Calculated properties

formula	space group	case	method	mean atomic volume [Å³/atom]	measured
AgCu2Zn	P4/mmm	-	HSE06	13.9	-
RbMgAsCl6	P312	-	sX-LDA	27.6	-
ordered In0.5GaAl0.5O3	R-3	at a pressure of 5 GPa	r2SCAN	10.2	-
Cd2Ga2O5	R3m	-	LDA	12.2	-
PS2	C2	-	HSE06+D3(BJ)	21.6	-
BIn3N2P2	P-4m2	-	MACE-MPA-0 (machine-learned potential)	17.0	-
AlB4N5	Imm2	at 3 GPa	r2SCAN	6.7	-
KNa2OPS3	Cm	at a pressure of 1 GPa	PBEsol	20.8	-
Pd	Fm-3m	+1.2% uniaxial strain along [110]	LDA	14.1	unstrained Pd (Fm-3m): volume = 14.71 Å³/atom (diffraction)
Hf3O	R-3c	-	HISS	17.2	-
HfSe2	R-3m	under biaxial strain of +3% in the (0001) plane	SCAN+rVV10	26.8	-
ordered InSi0.25Ge0.75P	Cm	-	r2SCAN	24.6	-